First-principles data

NaGaSe2 in #140
functional: GW (G0W0@PBE)
calculated smallest direct gap: 2.877 eV

CsKTe in F-43m, on the lattice of CsKSe
functional: HSE06@PBE
calculated smallest direct gap: 3.537 eV

Li4SrSe2I2 in #123
functional: PBE+D3
calculated smallest direct gap: 2.243 eV

Mg5Zn3O8 in #160
functional: AM05
calculated smallest direct gap: 1.880 eV

Mg3ZnS2Se2 in I4/mmm, +0.75% uniaxial strain along [100]
functional: HSE06@PBE
calculated smallest direct gap: 2.017 eV

CsAgO in #63
functional: SCAN
calculated smallest direct gap: 1.690 eV

TaNbO5 in #8
functional: DFT (PBEsol)
calculated smallest direct gap: 2.827 eV

Na5LiF6 in #164
functional: HSE06@PBE
calculated smallest direct gap: 8.363 eV

InGaAl2O6 in R3
functional: DFT (PBE)
calculated smallest direct gap: 3.445 eV

SiGe in #53, [100], [010] shear strain component = +4.5%
functional: MS2
calculated smallest direct gap: 0.778 eV

CSi3O8 in #156
functional: r2SCAN meta-GGA
calculated smallest direct gap: 5.698 eV

Se in P3121
functional: r²SCAN+D3(BJ)
calculated smallest direct gap: 0.737 eV
observed: smallest direct gap 1.95 eV (at an unstated temperature)

tetragonal rutile tin dioxide, under biaxial strain of +2.4% in the (110) plane, other dimensions fixed
functional: GW (G0W0@PBE)
calculated smallest direct gap: 1.500 eV
observed: SnO2 (P42/mnm): band gap 3.5 eV (n-type electrode)

molybdenum trioxide, freestanding sheet, uniaxial ΔL/L0 = +0.5% along the in-plane direction orthogonal to a shortest lattice vector
functional: HSE03
calculated smallest direct gap: 3.962 eV

Ge3Si3N8 in #6, (100) in-plane biaxial strain of -0.5%
functional: HSE06@PBE
calculated smallest direct gap: 4.949 eV

KI in Fm-3m, at 6 GPa
functional: HSE06@PBE
calculated smallest direct gap: 5.565 eV
observed: KI (rocksalt, Fm-3m) at ambient pressure: band gap 6.0 eV

tin diselenide, freestanding sheet
functional: HSE06 hybrid DFT
calculated smallest direct gap: 1.867 eV

hexagonal Na3Sb in P63/mmc, +1.2% biaxial strain in the (11-20) plane
functional: GLLB-SC
calculated smallest direct gap: 1.806 eV
observed: unstrained Na3Sb (α, P63/mmc): band gap 1.1 eV

B1 calcium selenide
functional: revPBE
calculated smallest direct gap: 3.090 eV
observed: smallest direct gap 4.9 eV (NaCl type, single crystal, 2 K, direct gap at X point)

scandium aluminate in #155
functional: PBE0
calculated smallest direct gap: 7.129 eV

WMoS2Te2 in Cm
functional: r²SCAN+D3(BJ)
calculated smallest direct gap: 1.252 eV

MgZnW2O8 in #3, (001) in-plane biaxial strain of +3%
functional: GW (G0W0@PBEsol)
calculated smallest direct gap: 4.721 eV

HfSSe in #164, external pressure of 2 GPa
functional: optB88-vdW
calculated smallest direct gap: 0.991 eV

WMoS4 in P-6m2, +1.5% biaxial strain in the (0001) plane
functional: DFT-LDA
calculated smallest direct gap: 1.388 eV
observed: unstrained Mo0.5W0.5S2 (alloy, 2H, P63/mmc): smallest direct gap 1.94 eV (80 K, reflectance spectroscopy)

coesite (silica), (001) in-plane biaxial strain of -1.5%
functional: HSE06@PBE
calculated smallest direct gap: 7.971 eV
observed: unstrained SiO2 (P42/mnm): optical gap 8.75 eV (single crystal, 290 K, optical absorption threshold)

zinc-blende GaAs in F-43m
functional: RPBE
remark: doubtful: the gap is so narrow that the bands may be crossed or inverted
calculated smallest direct gap: 0.052 eV
observed: band gap 1.42 eV (298 K, direct)

ZnSiSe3 in #8, external pressure of 1.5 GPa
functional: optB88-vdW
calculated smallest direct gap: 0.387 eV

K6CdTe4 in P63mc
functional: r²SCAN+D3(BJ)
calculated smallest direct gap: 2.058 eV
observed: band gap 2.51 eV (powder, optical)

wurtzite lithium fluoride in #186, (11-20) in-plane biaxial strain of -1%
functional: DFT (PBE)
calculated smallest direct gap: 7.787 eV
observed: unstrained LiF (NaCl structure, Fm-3m): band gap 13.6 eV

hexagonal lanthanum oxide, (0001) in-plane biaxial strain of -1%
functional: PBE+D3(BJ)
calculated smallest direct gap: 3.968 eV
observed: La2O3 (C-form, Ia-3): optical gap 5.6 eV (film, onset of strong absorption, UV absorption edge)

TiSiO4 in Cmmm, +1.5% biaxial strain in the (010) plane
functional: PBE0
calculated smallest direct gap: 3.420 eV

bismuth scandate in #161
functional: DFT (PBEsol)
calculated smallest direct gap: 3.154 eV